DFT results

Experimentally, Si (Fd-3m) has a volume of 20.02 Å³/atom (diffraction). With DFT-r2SCAN, we obtain for open-framework silicon (Si24) a volume of 21.7 Å³ per atom. With r²SCAN+U, we obtain for CoWCl5 (R3m) a volume of 29.7 Å³ per atom. With r²SCAN+U, we obtain for Mn2O(CO3) (Cc) a volume of 12.1 Å³ per atom. With r²SCAN+U, we obtain for Co3Cr2F15 (Pnma) a volume of 12.1 Å³ per atom. Calculations on Hf₂Zr₂Cu (I4/mmm) (no spin) with DFT-PBE yield a volume of 20.6 Å³ per atom. Calculations on Sc₂V₃Si₄ (P2₁/c) with DFT-PBE yield a volume of 15.0 Å³ per atom. Experiment gives LiMnO4 (Cmcm) a volume of 12.27 Å³/atom (diffraction). With DFT-PBE, we obtain for LiMnO₄ (lithium permanganate) (Cmcm) a volume of 13.0 Å³ per atom. Calculations on TlNp₂O₆ (P4/nmm) with DFT-r2SCAN yield a volume of 17.4 Å³ per atom. With DFT-PBE, we obtain for Sn₂Sb₄Te₅ (R-3m) a volume of 32.9 Å³ per atom. Measurements on LaAgNb2O7 (I41/acd) find a volume of 14.63 Å³/atom (diffraction). With DFT-r2SCAN, we obtain for LaAgNb₂O₇ (I-4m2) a volume of 14.7 Å³ per atom. With DFT-r2SCAN, we obtain for La₃Os (Pnma) a volume of 31.4 Å³ per atom. With DFT-PBE, we obtain for KHg₂AlTe₄ (I-42d) a volume of 41.0 Å³ per atom. Calculations on ordered CsI₀.₈Br₀.₂ (R-3m) with r²SCAN+rVV10 yield a volume of 45.2 Å³ per atom. Calculations on LaMn2NF4 (I41/a) with r²SCAN+U yield a volume of 14.2 Å³ per atom. With DFT-HSE06, we obtain for RbLiAgCl₃ (Cc) a volume of 29.5 Å³ per atom. When CoGa3 (P42/mnm) is measured, the volume is 15.64 Å³/atom (diffraction). With DFT-PBE, we obtain for CoGa₃ (Pnma) a volume of 14.9 Å³ per atom.